HSE06@PBE run on rock-salt RbF (Fm-3m), (001) surface, 11.5 Å film finished: calculated E_g (direct) = 6.845 eV; vs lab value: bulk RbF (NaCl structure, Fm-3m): band gap = 10.3 eV
PBEsol run on Li2MnF4 (Cmmm, No. 65) finished: calculated largest E_g near the Fermi energy = 1.908 eV, calculated energy separation between the highest filled and lowest empty states = 1.908 eV
HSE06@PBE run on CO2 (P3221), (0001) surface, 6.1 Å film finished: calculated band-gap energy = 7.28 eV
r²SCAN+rVV10 run on cubic AlP(1 1 0), 15.6 Å film finished: ionisation energy = 6.01 eV
PBE run on Si5C4Ge (I-4), neutral H interstitial, 40-atom cell finished: largest displacement of a host atom = 0.712 Å
PBEsol run on Au4NI(1 0 0) (I-4m2, No. 119), 7.2 Å film finished: surface formation energy = 0.06 J m-2
PET-OMat-S+D3(BJ) (machine-learned potential) run on CdZn3S2Se2(11-20) (P3m1, No. 156), 8.0 Å film finished: surface formation energy = 0.45 J m-2
PBE run on Na2LiGaAs2 (Cmce, No. 64), germanium-on-arsenic substitution (GeAs) (site 1 of 2), 1 in 8 finished: substitution energy = 1.55 eV
PET-OMAD-S (machine-learned potential) run on Li3NbTe3S (R3m, No. 160) finished: mean atomic volume = 31.7 Å^3/atom
PBE run on PdNiSi4 (R-3m, No. 166) finished: DOS within ~0.4 eV of E_F = 0.315 states/eV per atom
PBEsol run on CuO(1 0 1) (P4_2/mmc, No. 131), 5.0 Å film finished: work function = 5.62 eV; vs lab value: CuO (C2/c): work function = 5.34 eV (photoemission)
PET-OMat-S (machine-learned potential) run on MnFe2Ni3 (P2/m) finished: incompressibility = 119 GPa
PBEsol run on alpha-MgH2(1 0 0), 20.1 Å film finished: surface formation energy = 0.65 J m-2
PBE run on Zr2S3Se (P-3m1, No. 164), neutral vacant selenium site (VSe), 36-atom cell, from the pure elements (remark: doubtful: it includes the strain energy of another functional's geometry) finished: formation energy = 2.79 eV
LDA run on MoS2, sheet finished: EA = 4.30 eV
PBEsol run on WPO5 (P4/nmm) (remark: doubtful) finished: DOS within ~0.4 eV of E_F = 0.375 states/eV per atom
rev-vdW-DF2 run on 2H-MoTe2 (P6_3/mmc, No. 194), neutral vacant tellurium site (VTe), 24-atom cell finished: calculated energy separation between the highest filled and lowest empty states = 0.144 eV
PBE run on 1T-PtSe2 (P-3m1), sheet, 1 layer finished: ionisation energy = 5.56 eV
PW91 run on orthorhombic Ni3Sn2 finished: calculated band-gap energy = 0.00 eV
PBEsol run on Au2Ag (P-3m1, No. 164), neutral vacant gold site (VAu), 27-atom cell, Ag-rich finished: formation energy = 0.81 eV
SevenNet-0+D3(BJ) (machine-learned potential) run on SbNbN2Cl2 (R3m, No. 160) finished: ΔH_f = -0.65 eV per atom
HSE06+D3(BJ) run on BC15, two-dimensional crystal, close pair finished: EA = 4.97 eV
PBEsol run on Pt2Si (I4/mmm, No. 139), neutral interstitial silicon (Si_i), 24-atom cell, Si-rich finished: formation energy = 2.14 eV
LDA run on CsRb (P4/mmm, No. 123), neutral vacant rubidium site (VRb), 32-atom cell finished: DOS within ~0.4 eV of E_F = 0.956 states/eV per atom
r2SCAN run on BaSrTi2O6 (P4/mmm, No. 123) finished: mean atomic volume = 12.3 Å^3/atom
LDA run on ReCoP (Pnma, No. 62) finished: DOS within ~0.4 eV of E_F = 0.818 states/eV per atom
PBEsol run on ZrSi5C6 (R3, No. 146), neutral vacant silicon site (VSi) (site 3 of 3), 24-atom cell (remark: doubtful: the moment doesn't fit the electron count, so bands are partly filled on this k-mesh) finished: M_tot per cell = 1.36 Bohr magnetons, largest on-site spin moment = 0.515 Bohr magnetons
MACE-MPA-0 (machine-learned potential) run on GaNbO4 (Cmmm) finished: mean atomic volume = 11.4 Å^3/atom; vs lab value: GaNbO4 (C2): volume = 12.59 Å³/atom (diffraction)
MACE-MPA-0+D3(BJ) (machine-learned potential) run on BaCaZr2O6 (Fm-3m, No. 225) finished: incompressibility = 162 GPa
PBE run on SnSiGe2 (Pm, No. 6), gallium-on-silicon substitution (GaSi) (site 1 of 3), 1 in 6 (remark: doubtful) finished: substitution energy = -0.11 eV
PET-OMAD-S+D3(BJ) (machine-learned potential) run on AsP (R3m, No. 160) finished: mean atomic volume = 17.3 Å^3/atom
PET-OMAD-S+D3(BJ) (machine-learned potential) run on AlGaP2 (P-4m2, No. 115) finished: enthalpy of mixing ΔH_mix from the F-43m end members AlP and GaP = 4.112 meV/atom